Calculated properties

DFT (PBEsol) gives RbNaCuBr4 (No. 119) a net magnetic moment μ of 0.05 μ_B/atom.

PET-OMAD-S (machine-learned potential) predicts that K2GaBO4 (No. 216) has a lowest Γ-point phonon frequency excluding acoustic modes (imaginary reported as negative) of -206.2 1/cm.

MACE-MPA-0 (machine-learned potential) predicts that HfTi2MoN4 (P3m1) (at 4.5 GPa) has an atomic volume of 10.1 Å³ per atom.

PET-MAD-S 1.6 (machine-learned potential) gives Ti3W4 (No. 69) (+1.6% uniaxial strain along [001]) an atomic volume of 16.4 Å³ per atom.

PBE+D3 predicts that InAlN2 (Pmc21) (remark: doubtful: it includes the strain energy of another functional's geometry) has an E_f of -0.82 eV atom⁻¹.

EAM (force field) gives Co3Ni4Cu3 (No. 156) (-1% biaxial strain in the (0001) plane) an atomic volume of 11.2 Å³ per atom.

DFT (PBEsol) predicts that CuAu-I AlGaAs2 has an atomic volume of 23.0 Å³ per atom.

SevenNet-l3i5+D3(BJ) (machine-learned potential) gives BaAl2HfO6 (No. 155) (remark: without LO-TO splitting) a highest phonon wavenumber at q = 0 (without LO–TO splitting) of 740 1/cm.

r²SCAN+SOC predicts that LiOsCa2O6 (No. 225) (at 6 GPa) has a density of states within about 0.2 eV of the Fermi energy of 0.409 states/eV per atom.

revPBE gives Nb3W3PtAl (No. 146) an E_f of -0.16 eV atom⁻¹.

DFT (PBEsol) predicts that Si4GeSn3 (No. 160) (+1.6% biaxial strain in the (0001) plane) has a density of states within about 0.2 eV of the Fermi energy of 0.162 states/eV per atom, a total energy per atom referenced to zero strain of 4.754 meV per atom and an average in-plane stress (tensile positive) of 1.914 GPa.

HSE06@PBE gives a 2D form of In3GaSe4 (remark: doubtful) an ionisation energy of 6.44 eV.

WC predicts that face-centered cubic W has a D(E_F) of 1.371 states/eV per atom.

SevenNet-0 (machine-learned potential) predicts that TaNb3O8 (No. 47) has an E_f of -2.50 eV atom⁻¹.

DFT (PBEsol) gives Cr4ZnSnC2 (No. 187) an atomic volume of 11.6 Å³ per atom.

DFT (PBEsol) gives B1 LaSb an atomic volume of 33.6 Å³ per atom. In the lab, it shows a volume of 33.93 Å³/atom (diffraction).